According to rev-vdW-DF2, HfZrTi2S4Se4 in C2/m has an electronic DOS in a window of about ±0.4 eV centered on the Fermi energy of 0.360 states/eV per atom and an E_mix (ref. HfTiS2Se2 and ZrTiS2Se2, both P-3m1) of 0.241 meV/atom. According to PBEsol, orthorhombic Fe4Co3Mn in Pmmm has a calculated band gap Eg of 0.00 eV. According to PBEsol, Ag replacing Mg (site 2 of 3) in hexagonal Mg7Sb in P-6m2 (1-in-42 replacement) (remark: doubtful) has an electronic DOS in a window of about ±0.4 eV centered on the Fermi energy of 0.402 states/eV per atom. At the r2SCAN+D3(BJ) level, monoclinic BiSb3S8 in Cm (remark: doubtful) shows a harmonic average of the effective mass of holes over crystal directions of 0.319 m_e. At the TM level, tetragonal BaAg2BiAs in P4/nmm shows an electronic DOS in a window of about ±0.4 eV centered on the Fermi energy of 0.275 states/eV per atom. At the r²SCAN level, Cr replacing Sn in tetragonal Ag2ZnSnS4 in I-42m (1-in-4 replacement) shows a net spin magnetization integrated over the cell of 2.002 Bohr magnetons and a maximum local spin moment of 2.289 Bohr magnetons. According to HSE06, orthorhombic RbAgO2 in Cmcm has a calculated largest eigenvalue gap in the neighborhood of the Fermi level of 2.823 eV and a calculated energy of the lowest unoccupied state relative to the highest occupied state of 2.823 eV. According to MACE-MPA-0+D3(BJ) (machine-learned potential), a neutral S vacancy in BaHfS3 in R-3c (30-atom cell, from the pure elements) has an energy of formation of 3.01 eV. According to PBE0, tetragonal Li2CrF6 in P4_2/mnm (remark: doubtful) has a calculated largest eigenvalue gap in the neighborhood of the Fermi level of 3.920 eV. According to EAM (force field), monoclinic TaPd3 in P2_1/m has a volume of 16.0 Å³/atom. In experiments on TaPd3 (I4/mmm), the volume is 15.01 Å³/atom (diffraction). At the M11-L level, orthorhombic La5Co2Te in Fmmm shows an electronic DOS in a window of about ±0.4 eV centered on the Fermi energy of 1.011 states/eV per atom. According to HSE06, Ru replacing Ir (12-fold site) in tetragonal Ir3Ge in I4/mcm (4.17% Ru substitution) has an electronic DOS in a window of about ±0.4 eV centered on the Fermi energy of 0.419 states/eV per atom.